DFT results

## IrNa$_{2}$O$_{3}$ (space group #12)
vdW-DF2 results
remark: the same as without the splitting, since it is a metal in vdW-DF2
frequency of the highest optical mode at Γ with LO–TO splitting: 496 cm⁻¹

## Nb$_{2}$CAs MAX phase
RPBE results
cell length a: 3.352 Å
unit-cell edge length c: 12.050 Å
experiment: a = 3.31, c = 11.9 Å (MAX phase)

## C15 V$_{2}$Ta
PET-OMAD, Reuss's bound at 300 K, on a structure that the potential relaxed and DFT didn't results
bulk modulus B: 174 GPa
experiment: bulk modulus = 200 GPa (C15, at low temperatures)

## thenardite-type Cd$_{2}$SiO$_{4}$
r2SCAN+rVV10, Reuss's bound, as under hydrostatic pressure results
bulk modulus B: 128 GPa
experiment: bulk modulus = 119.5 GPa (by diffraction, on a single crystal)

## W$_{2}$LuKO$_{8}$ (space group #15)
HSE06, corrected for spin-orbit coupling results
computed VBM–CBM gap: 5.12 eV

## β-FeB (space group #62)
DFT-r2SCAN results
bulk modulus B: 237 GPa
experiment: bulk modulus = 248 GPa (powder, X-ray diffraction in a diamond anvil cell to 24 GPa)

## magnesite (MgCO$_{3}$) (space group #167)
DFT-r2SCAN results
clamped-ion dielectric permittivity ε(∞): 2.66

## PbFCl-type BaClF
RPBE results
C$_{33}$: 45.4 GPa
C$_{44}$: 14.9 GPa
C$_{66}$: 15.9 GPa
experiment: C33 = 65.6 GPa (sound velocities), C44 = 20.4 GPa (sound velocities), C66 = 23.8 GPa (sound velocities)

## chalcopyrite MgSiP2 (space group I-42d)
vdW-DF-cx results
V/N: 20.9 Å³ per atom
experiment: volume = 20.65 Å³/atom (diffraction)

## rutile TiO$_{2}$ (space group #136)
r2SCAN+D4 results
C$_{33}$: 522 GPa
C$_{44}$: 130 GPa
C$_{66}$: 242 GPa
experiment: C33 = 484 GPa (rutile, single crystal, 298 K, adiabatic), C44 = 123.8 GPa (single crystal, 300 K), C66 = 194 GPa (rutile, single crystal, 293 K)

## tetragonal WSi$_{2}$
MS2 results
C$_{33}$: 575 GPa
C$_{44}$: 211 GPa
C$_{66}$: 214 GPa
experiment: C33 = 552.3 GPa, C44 = 211.6 GPa, C66 = 217.5 GPa

## NaNO2 (space group Imm2)
optB86b-vdW results
V/N: 13.2 Å³ per atom
experiment: volume = 13.83 Å³/atom (diffraction)

## LaCoGe3 (space group I4mm)
DFT-r2SCAN results
ΔH$_{f}$: -0.57 eV per atom

## Ga$_{3}$Fe (space group #136), using the r²SCAN-relaxed structure
PBEsol-1/2 results
computed VBM–CBM gap: 0.92 eV

## SnCdTl$_{2}$Se$_{4}$ (space group #121)
optB86b-vdW results
V/N: 28.0 Å³ per atom

## CdCl$_{2}$ (space group #166), after r2SCAN+rVV10 structural relaxation
G₀W₀@r2SCAN, plus r2SCAN's shift by spin-orbit coupling results
computed minimum direct band gap: 6.11 eV
experiment: band gap = 6.4 eV (single crystal, near-normal-incidence reflectance)